First-principles data

[PET-OMat-S (machine-learned potential)] ordered Zr0.5Ti0.5O2 (space group P-4m2), at 2.5 GPa: lowest optical phonon at the zone centre (negative if imaginary) = -139.4 cm⁻¹
[LDA (VWN)] InAl2PAs2 (space group I-4m2): computed smallest direct gap = 1.055 eV
[DFT (PBE)] VS2 (space group Pa-3), +2% biaxial strain in the (001) plane: net magnetic moment = 0.5 μB/atom
[DFT (PBEsol)] β-TiPt, at 3 GPa: volume = 15 Å³/atom; vs lab value: TiPt (Pm-3m) at ambient pressure: volume = 16.26 Å³/atom (diffraction)
[PET-OMat-S (machine-learned potential)] WSSe, 2D form, +2% uniaxial strain in its plane, at right angles to a shortest lattice vector: lowest optical phonon at the zone centre (negative if imaginary) = 106.6 cm⁻¹
[GW (G₀W₀@PBE)] La2O3 (space group P6/mmm), started as P-62m: computed band gap = 2.6 eV; vs lab value: La2O3 (P-3m1): band gap = 5.5 eV (optical edge)
[DFT (PBE)] Nb3VC2 (space group P3m1), +1.2% shear strain between [0001] and [11-20]: mean distance to the nearest neighbour = 2.146 Å, shortest distance from V to its first shell of neighbours = 2.072 Å, longest distance from V to its first shell of neighbours = 2.077 Å
[DFT (PBE)] anatase HfO2: volume = 14 Å³/atom; vs lab value: HfO2 (P21/c): volume = 11.53 Å³/atom (diffraction)
[DFT (PBEsol)] ordered Mg0.375Zn0.625O (space group Pm), +2% uniaxial strain along [001], other dimensions held: mean electron effective mass = 0.23 m_e
[DFT (PBE)] wurtzite MgSe (space group P6_3mc): elastic constant C33 = 69.26 GPa, elastic constant C44 = 14.70 GPa, Poisson's ratio (Hill average) = 0.343, longitudinal speed of sound in a polycrystal = 4.569 km/s, transverse speed of sound in a polycrystal = 2.233 km/s, elastic Debye temperature = 249.3 K
[r2SCAN meta-GGA] VW2N3 (space group Amm2): computed band gap = 0.0 eV
[optB88-vdW] Pt3Se2Te4 (space group C2/m), C2/m order with 50% unlike pairs (remark: doubtful: it includes the strain energy of another functional's geometry): formation energy = -0.2 eV/atom
[r2SCAN+D3(BJ)] ZrBr3 (space group P6_3/mcm), +1.6% biaxial strain in the (11-20) plane: energy relative to the unstrained cell = 2.382 meV/atom, mean in-plane stress, positive in tension = 0.831 GPa
[PET-OMAD-S (machine-learned potential)] Sb3GaPAs3 (space group Pmm2): formation energy = 0.0 eV/atom
[SevenNet-0 (machine-learned potential)] FePd (space group Pm-3m) (remark: not the ground state; without LO-TO splitting): highest zone-center phonon frequency = 164 cm-1
[DFT (PBE)] Ta2O5 (space group Pmmn), -1.5% uniaxial strain along [010]: longest distance from O to its first shell of neighbours = 2.190 Å, mean transverse strain = 0.519 %